Q: What does rev-vdW-DF2 give for HSbSe2 in C2/m?
A: The electron effective mass is 0.33 m_e.

Task: estimate the GGA-PBEsol result for Ca6Cd2N in Fm-3m.
Answer: formation energy -0.46 eV/atom

Task: estimate the r²SCAN result for SrMnP in P4/nmm (at 1.5 GPa).
Answer: density of states within about 0.2 eV of the Fermi level 0.460 states/eV per atom, spin polarisation near the Fermi level -51.70 % and largest spin moment on one atom 2.139 μB

Q: What does r²SCAN give for Ta4Nb7 in P-1 (-1.5% biaxial strain in the (001) plane)?
A: The longest distance from Nb to its first shell of neighbours is 2.918 Å and the strain normal to the (001) plane is 2.030 %.

Q: What does SevenNet-l3i5 (machine-learned potential) give for Fe2BC in P-6m2?
A: The volume is 8.1 Å³/atom.

Task: estimate the r²SCAN result for Ba6Ni5O15 in R32 (-1% equibiaxial strain in (10-10)).
Answer: computed band gap 0.64 eV

Task: estimate the GGA-PBEsol result for TiAu4Zn3 in Cmmm.
Answer: density 13.70 g/cm³ and mean distance to the nearest neighbour 2.706 Å

Task: estimate the BEEF-vdW result for ScTi2InN in P4/mmm.
Answer: elastic constant C33 216.3 GPa, elastic constant C44 73.22 GPa, Poisson's ratio (Hill average) 0.294, longitudinal speed of sound in a polycrystal 6.205 km/s, transverse speed of sound in a polycrystal 3.352 km/s and elastic Debye temperature 443.4 K

Q: What does BLYP give for MoPt2Se4STe in Cm?
A: The computed band gap is 0.00 eV.

Task: estimate the HSE result for CrRuP in Pnma (+2.4% equibiaxial strain in (001)).
Answer: computed smallest direct gap 0.366 eV and largest spin moment on one atom 3.391 μB

In experiments on Sb2Se1.5Te1.5 (alloy), the optical gap is 0.09 eV (optical properties).
Q: What does HSE06+D3(BJ) give for Sb4Se3Te3 in R-3m?
A: The computed band gap is 0.21 eV.

Task: estimate the HSE result for HgZnSSe in P63mc.
Answer: computed band gap 1.27 eV

Q: What does WC give for AgLuTe2 in R-3m?
A: The electron effective mass is 0.22 m_e.

Q: What does rev-vdW-DF2 give for W2MoSe3STe2 in P1 (Cm-ordered, unlike-pair fraction 17%)?
A: The computed band gap is 0.84 eV.

Task: estimate the r²SCAN result for Al4N3Sb in P-4m2.
Answer: volume 14.3 Å³/atom

Q: What does r²SCAN give for Zr3TiSe4 in Fdd2 (-2.4% equibiaxial strain in (100))?
A: The lattice constant a is 12.48 Å, the lattice constant b is 14.20 Å, the lattice constant c is 6.851 Å, the density is 6.974 g/cm³, the mean distance to the nearest neighbour is 2.668 Å and the shortest distance from Se to its first shell of neighbours is 2.643 Å.

Task: estimate the revTPSS result for TlNbO4 in P2/c.
Answer: electron effective mass 0.85 m_e

Task: estimate the PBEsol+DMFT result for CrO in P42/mmc (at the lattice parameters of CuO).
Answer: largest lasting moment of a d shell in the paramagnet 3.728 μB and largest instantaneous moment of a d shell 3.817 μB

In experiments on Nd2CuO4 (I4/mmm) at ambient pressure, the ordered moment is 1.3 μB (for Nd, 0.4 K, neutron diffraction).
Q: What does GGA-PBEsol give for Nd2CuO4 in I4/mmm (at 3 GPa)?
A: The density of states within about 0.2 eV of the Fermi level is 1.664 states/eV per atom, the spin polarisation near the Fermi level is 95.47 % and the largest spin moment on one atom is 2.707 μB.

Q: What does GGA-PBEsol give for Sr2MnO3 in C2/c (+1% equibiaxial strain in (001)) (remark: not the ground state; doubtful)?
A: The hole mass (harmonic mean over directions) is 2.606 m_e.

Task: estimate the r2SCAN-L result for IrPdSi in P4/nmm.
Answer: density of states within about 0.2 eV of the Fermi level 0.696 states/eV per atom

Q: What does MACE-MPA-0 (machine-learned potential) give for SnMn2F6 in P-31m?
A: The volume is 16.2 Å³/atom.

Q: What does GGA-PBEsol give for pyrite PtN2 ((001)-plane biaxial strain: +1.6%, cell clamped out of plane) (remark: doubtful)?
A: The electron effective mass is 0.62 m_e.

Task: estimate the HSEsol result for Zr3S2Se2Te2 in P-3m1 ((0001)-plane biaxial strain: +2%, cell clamped out of plane).
Answer: computed smallest direct gap 0.823 eV